{"compound": "cubic PbTiO3", "system": "relaxed from Pmmm", "measured": "PbTiO3 (P4mm): volume 12.68 Å³/atom (298 K, diffraction)", "method": "SevenNet-0 (machine-learned potential)", "volume [Å³ per atom]": 12.5}
{"compound": "Hf6AlBSb", "space_group": "P-6", "method": "r²SCAN", "remark": "doubtful: it includes the strain energy of another functional's geometry", "formation energy [eV per atom]": -0.50}
{"compound": "Ag5CuSn6", "space_group": "P-3m1", "method": "GGA-PBEsol", "lowest optical phonon at the zone centre (negative if imaginary) [cm⁻¹]": 37.69}
{"compound": "wurtzite ZnS", "space_group": "P63mc", "measured": "volume 19.81 Å³/atom (diffraction)", "method": "DFT-LDA", "volume [Å³ per atom]": 19.0}